When TaWBC (010) (space group Cmcm, #63) is calculated with r2SCAN (remark: on (010), O next to Ta, H to C and Ta), the r2SCAN E_act for H₂O_ads dissociation is 0.50 eV and the H₂O dissociation TS energy (r2SCAN) is -0.35 eV.
When Ta₂VB₄ (001) (space group Immm, #71) is calculated with r2SCAN, the γ_surf is 3.8 J/m^2.
We ran r2SCAN+rVV10 on ScS (space group P6₃/mmc, #194) and found that its heat of formation is -2.1 eV/atom. In the lab, ScS (NaCl type, Fm-3m) shows a formation enthalpy of -413 kJ/mol (298 K).
When Li5Ag3Be4F16·4H2O (space group P1) is calculated with r2SCAN, the ρ is 2.94 g/cm^3, the E_hull (compound itself excluded from the hull) is 22 meV atom⁻¹ and the cohesive energy (E_coh) is 4.21 eV/atom.
When orthorhombic LaTiO₃ is calculated with HSE06, the calculated band gap is 1.7 eV. As measured, it has a band gap of 0.2 eV (300 K, optical conductivity).
We ran r2SCAN on Fe₂CoNiAs₈ (space group P-1, #2) and found that its V/N is 16 Å³/atom.
When HfHg (space group P2₁/m, #11) is calculated with r2SCAN, the E_hull (compound itself excluded from the hull) is 34 meV atom⁻¹ and the DOS at the Fermi level is 0.64 per eV per atom.
When RhPd₂As₆ (space group P2₁/c, #14) is calculated with r2SCAN, the incompressibility is 129 GPa.